Simulation summary

Task: estimate the r2SCAN+U result for monoclinic Cs2Rb3PuO6 (space group C2/m).
Answer: site-projected magnetic moment of Pu 1.31 Bohr magnetons

Q: What does r2SCAN+U give for MnV(PO4)2 (space group P21/m)?
A: The rate of change of the band gap with pressure is -63.3 meV/GPa, the calculated ∂E_g/∂(ln V) is 3.18 eV, the calculated volume deformation potential of the minimum direct band gap is 3.24 eV, the d(log moment)/d(log volume) is 0.01 and the hydrostatic bulk modulus is 50.2 GPa.

Q: What does r2SCAN+U give for Li4CrOsO6 (space group C2)?
A: The energy separation to the next valence band of the same spin is 0.07 eV.

Task: estimate the r2SCAN result for CaMgPt2Ga4 (space group Amm2).
Answer: Fermi-level DOS projected onto Ca 3d orbitals (per eV per Ca atom) 0.27, Fermi-level DOS projected onto Pt 5d orbitals (per eV per Pt atom) 0.19, Fermi-level DOS projected onto Ga 4s orbitals (per eV per Ga atom) 0.051 and Fermi-level DOS projected onto Ga 4p orbitals (per eV per Ga atom) 0.36

In the lab, CoAl2O4 (Fd-3m) shows a band gap of 3.9 eV (powder, nanostructure, diffuse reflectance).
Task: estimate the HSE06 result for CoAl2O4 spinel.
Answer: calculated smallest valence-to-conduction band separation at the same k-point 5.19 eV

Task: estimate the r2SCAN result for monoclinic ordered Au2In0.5Al0.5 (space group C2/m).
Answer: (ρλ)_max (worst transport axis) 12.1 ×10⁻¹⁶ Ω m²

Task: estimate the r2SCAN result for tetragonal SrNi2GeP (space group I4mm).
Answer: closest Ni–P contact distance 2.25 Å, closest Ni–Ge contact distance 2.35 Å and closest Sr–Ni contact distance 3.21 Å

Q: What does r2SCAN give for orthorhombic Mg6Zn5Al (space group Cmmm)?
A: The bare intraband plasma frequency ħω_p is 7.98 eV, the minimum unscreened ħω_p over polarizations is 7.64 eV, the lowest bulk plasmon energy is 12.10 eV, the localized surface plasmon resonance quality factor −ε_1/ε_2 at 633 nm is 1.4, the total solar absorptance of an opaque surface is 14 % and the luminous transmittance T_lum for a 10 nm thin film is 17 %.

Task: estimate the HSE06 result for rhombohedral BaBe2MnCl8 (space group R-3).
Answer: calculated band-gap energy 5.60 eV

Task: estimate the r2SCAN+rVV10 result for SbSe2 (space group R-3m).
Answer: Fermi-level DOS projected onto Sb 5s orbitals (per eV per Sb atom) 0.39, Fermi-level DOS projected onto Sb 5p orbitals (per eV per Sb atom) 0.052 and Fermi-level DOS projected onto Se 4p orbitals (per eV per Se atom) 0.71

Task: estimate the r2SCAN+U result for monoclinic NiP4O11 (space group P2_1/c).
Answer: magnetic polarization J 0.11 T

Task: estimate the r2SCAN result for tetragonal BaFeIrP2 (space group I-4m2).
Answer: E_f -0.88 eV/atom